DFT results

Within PET-MAD-S 1.6 (machine-learned potential), tetragonal SnCd2GeP4 (space group I-4, #82) is found to have a wavenumber of the lowest-lying optical phonon at the Brillouin zone centre (negative if imaginary) of 62.49 cm-1, an average lattice thermal conductivity at 300 K of 13.67 W/(m K), a 300 K lattice thermal conductivity (LTC) transverse to the c axis of 13.82 W/(m K), a κ_L,c(300 K) of 13.37 W/(m K) and a mean κ_lat of the monoisotopic crystal at T = 300 K of 14.32 W/(m K). tetragonal Mo5Ta3 (space group P4mm, #99) was studied in TM, where its computed VBM–CBM gap equals 0.00 eV. monoclinic C2H3AgClN (space group P21/m, #11) (3 GPa) was studied in evGW0@PBEsol, where its computed min. direct gap equals 5.373 eV. monoclinic PtNiTe10 (space group C2/m, #12) was studied in DFT-r2SCAN, where its D_calc equals 7.172 g/cm3, its mean nearest-neighbour distance equals 2.714 Å, its lattice parameter a equals 10.39 Å, its b equals 8.149 Å, its lattice parameter c equals 9.834 Å and its angle β between the conventional lattice vectors a and c equals 121.8 degrees. Within DFT-r2SCAN, tetragonal BeMgSi2As4 (space group I-4, #82) is found to have an average volume per atom of 21.2 A^3/atom. Within SCAN, trigonal Zn5CdS4Te2 (space group P3m1, #156) (remark: doubtful: it includes the strain energy of another functional's geometry) is found to have a formation energy per atom of -0.69 eV atom⁻¹. Within HSE06+D3(BJ), tetragonal NbSn2Te2 (space group I4/mmm, #139) is found to have a computed VBM–CBM gap of 0.00 eV. Within DFT-r2SCAN, rhombohedral CuLaO3 (space group R-3c, #167) (-2.4% [0001] uniaxial strain) is found to have an average volume per atom of 11.4 A^3/atom. In experiments on unstrained CuLaO3 (R-3c), the volume is 11.54 Å³/atom (diffraction). Within DFT-PBEsol, CaZnBi (space group I4/mmm) is found to have a wavenumber of the lowest-lying optical phonon at the Brillouin zone centre (negative if imaginary) of -48.32 cm-1. rhombohedral Sr4P2BrI (space group R-3m, #166) was studied in DFT-HSE06, where its average volume per atom equals 33.5 A^3/atom. monoclinic Al3Cd3Sb2AsSe3 (space group Cm, #8) was studied in DFT-PBEsol, where its hole effective mass (harmonic mean over directions) equals 0.175 m₀, its Hill-averaged shear modulus G_H equals 23.49 GPa, its VRH Young's modulus equals 61.68 GPa, its maximum zone-centre vibrational frequency of the computational cell equals 338.7 cm-1, its ΔH_mix relative to CdAlAsSe (R3m) and CdAlSbSe (R3m) equals -0.729 meV/atom and its Poisson's ratio from the Hill-averaged bulk and shear moduli equals 0.313. TiFeIrIn (space group F-43m) was studied in DFT-PBEsol, where its average DOS within approximately ±0.4 eV of the Fermi level equals 0.469 states/eV per atom and its maximum zone-centre vibrational frequency of the computational cell equals 269.0 cm-1.